[r2SCAN] NiO2Pd in R-3m, No. 166 (remark: the magnetic order is undecided): largest local moment = 1.03 Bohr magnetons, net magnetization = 0.29 T, abs((N_↑ − N_↓)/(N_↑ + N_↓)) at EF = 74 %, min(E_non-FM) − EFM = 1.5 meV per magnetic atom
[r2SCAN] Co2MnNiSc2 in C2/m, No. 12: largest local moment = 3.12 Bohr magnetons, net magnetization = 0.66 T, abs((N_↑ − N_↓)/(N_↑ + N_↓)) at EF = 37 %, min(E_non-FM) − EFM = 57 meV per magnetic atom
[r2SCAN+rVV10] Bi2O5V in I4mm, No. 107: largest local moment = 0.68 Bohr magnetons, net magnetization = 0.00 T, min(E_non-FM) − EFM = -30.9 meV per magnetic atom
[r2SCAN] LuMgSi2Yb in Cmmm, No. 65 (remark: the magnetic order is undecided): largest local moment = 0.33 Bohr magnetons, net magnetization = 0.00 T, abs((N_↑ − N_↓)/(N_↑ + N_↓)) at EF = 0.0 %, min(E_non-FM) − EFM = -0.7 meV per magnetic atom
[r2SCAN] lanthanum cobalt oxide in Pnma, No. 62: largest local moment = 2.80 Bohr magnetons, net magnetization = 0.41 T, min(E_non-FM) − EFM = 21 meV per magnetic atom [observed: LaCoO3 (phase not stated): saturation moment per atom = 0.12 μB (10 K, tensile-strained epitaxial film on LSAT(110), magnetization curve)]
[PBE] Cl5NiTl3 in I4/mcm, No. 140: largest local moment = 1.40 Bohr magnetons, net magnetization = 0.00 T, min(E_non-FM) − EFM = -3 meV per magnetic atom
[r2SCAN] BDyRh3 in Pm-3m, No. 221 (remark: 4f moments left out; the magnetic order is undecided): largest local moment = 0.20 Bohr magnetons, net magnetization = 0.09 T, abs((N_↑ − N_↓)/(N_↑ + N_↓)) at EF = 2 %, min(E_non-FM) − EFM = 2 meV per magnetic atom
[PBE] Gd2C in P63/mmc: largest local moment = 6.94 Bohr magnetons, net magnetization = 2.47 T, abs((N_↑ − N_↓)/(N_↑ + N_↓)) at EF = 37 %, min(E_non-FM) − EFM = 4 meV per magnetic atom [observed: Gd2C (anti-CdCl2-type layered rhombohedral, R-3m): saturation moment per atom = 5.2 μB (single crystal, 2 K, vibrating sample magnetometry)]
[r2SCAN+U] KCr3O6 in C2/m: largest local moment = 2.14 Bohr magnetons, net magnetization = 0.69 T, abs((N_↑ − N_↓)/(N_↑ + N_↓)) at EF = 100 %, min(E_non-FM) − EFM = 8 meV per magnetic atom
[r2SCAN] As5Li6Mn4 in C2, No. 5: largest local moment = 4.08 Bohr magnetons, net magnetization = 0.39 T, abs((N_↑ − N_↓)/(N_↑ + N_↓)) at EF = 100 %, min(E_non-FM) − EFM = -156.6 meV per magnetic atom
[r2SCAN] HfMn3Rh4 in Cmmm: largest local moment = 3.94 Bohr magnetons, net magnetization = 1.34 T, abs((N_↑ − N_↓)/(N_↑ + N_↓)) at EF = 43 %, min(E_non-FM) − EFM = 26 meV per magnetic atom
[r2SCAN] AlHf2Mn3 in P6_3/mmc, No. 194: largest local moment = 3.18 Bohr magnetons, net magnetization = 0.00 T, abs((N_↑ − N_↓)/(N_↑ + N_↓)) at EF = 0.0 %, min(E_non-FM) − EFM = -61 meV per magnetic atom
[r2SCAN+U] CoMnO5V in C2/c, No. 15 (remark: the magnetic order is undecided): largest local moment = 3.41 Bohr magnetons, net magnetization = 0.85 T, min(E_non-FM) − EFM = 0.5 meV per magnetic atom
[r2SCAN] Gd2MgIrO6 in P21/c: largest local moment = 6.85 Bohr magnetons, net magnetization = 1.29 T, min(E_non-FM) − EFM = -8 meV per magnetic atom
[r2SCAN+U] Cr2O7Si in P1, No. 1 (remark: the magnetic order is undecided): largest local moment = 1.61 Bohr magnetons, net magnetization = 0.19 T, min(E_non-FM) − EFM = -0.2 meV per magnetic atom
[r2SCAN] CoCu2 in P-3m1, No. 164 (remark: the magnetic order is undecided): largest local moment = 1.91 Bohr magnetons, net magnetization = 0.62 T, abs((N_↑ − N_↓)/(N_↑ + N_↓)) at EF = 33 %, min(E_non-FM) − EFM = 1 meV per magnetic atom
[r2SCAN+U+rVV10] Cl9Cs3Mn2 in P1, No. 1: largest local moment = 3.73 Bohr magnetons, net magnetization = 0.00 T, min(E_non-FM) − EFM = -1.7 meV per magnetic atom
[r2SCAN] NiTa in Pm-3m, No. 221: largest local moment = 0.42 Bohr magnetons, net magnetization = 0.32 T, abs((N_↑ − N_↓)/(N_↑ + N_↓)) at EF = 26 %, min(E_non-FM) − EFM = 6.7 meV per magnetic atom
[PBE] B2 CoHf in Pm-3m, No. 221: largest local moment = 1.06 Bohr magnetons, net magnetization = 0.34 T, abs((N_↑ − N_↓)/(N_↑ + N_↓)) at EF = 29 %, min(E_non-FM) − EFM = 27 meV per magnetic atom
[r2SCAN] I2SV2 in Fddd, No. 70: largest local moment = 2.33 Bohr magnetons, net magnetization = 0.00 T, min(E_non-FM) − EFM = -58 meV per magnetic atom
[r2SCAN] MnCu4Sn in F-43m: largest local moment = 4.25 Bohr magnetons, net magnetization = 0.00 T, abs((N_↑ − N_↓)/(N_↑ + N_↓)) at EF = 0.0 %, min(E_non-FM) − EFM = -53 meV per magnetic atom [observed: ordered moment = 4.7 μB (for Mn, at 22 K, by neutron diffraction)]
[PBE] Cr4Na3O8 in R-3m, No. 166: largest local moment = 2.25 Bohr magnetons, net magnetization = 0.00 T, min(E_non-FM) − EFM = -2 meV per magnetic atom
[r2SCAN] Ce2ThO5 in R-3m: largest local moment = 0.91 Bohr magnetons
[r2SCAN] Cs2HNiO5P in P2_1/m, No. 11 (remark: the magnetic order is undecided): largest local moment = 1.63 Bohr magnetons, net magnetization = 0.14 T, min(E_non-FM) − EFM = 0.0 meV per magnetic atom